lead copper gold oxide (Pb2CuAuO4) [#123]; PBEsol; volume 15.2 Å3/atom
KScSTe [R3m]; r2SCAN; volume 27.4 Å3/atom
BiSbIn2O6 [#31], +2% axial strain in the [001] direction; PBEsol; volume 13.6 Å3/atom
CsInBr2 [R-3m]; mBEEF; volume 44.3 Å3/atom
Pd-Au-Zn compound PdAu2Zn2 [#166], external pressure of 1.5 GPa; HSE06; volume 15.5 Å3/atom
Te [R-3], at 1.5 GPa; HSE06; volume 33.5 Å3/atom [measured: Te (P3121) at ambient pressure: volume = 33.94 Å³/atom (diffraction)]
lithium copper fluoride (LiCuF2) [#166]; r2SCAN; volume 10.3 Å3/atom
calcium aluminum tantalum oxide (Ca2AlTaO6) [#225]; SCAN+rVV10; volume 11.2 Å3/atom
PbSn4SeTe4 [#107], biaxially strained by +1% in the (100) plane; N12; volume 32.1 Å3/atom
CuAu-I-type MnPd, +1% axial strain in the [001] direction; rSCAN; volume 14.9 Å3/atom [measured: unstrained MnPd (P4/mmm): volume = 14.84 Å³/atom (diffraction)]
Y2SeOF2 [P4mm]; PBEsol; volume 15.6 Å3/atom
Nb-Ru compound Nb2Ru [#123]; LDA; volume 15.9 Å3/atom
Cr-Co compound CrCo8 [#139]; r2SCAN (remark: doubtful: the cell isn't fully relaxed); volume 10.9 Å3/atom
AgSe2O5 [#15]; vdW-DF2; volume 16.8 Å3/atom
zirconium niobium aluminum carbide (ZrNbAlC) [#187]; PBEsol; volume 15.5 Å3/atom
lithium magnesium cadmium antimonide (Li2MgCdSb2) [#115]; PET-MAD-S 1.6 (machine-learned potential); volume 24.6 Å3/atom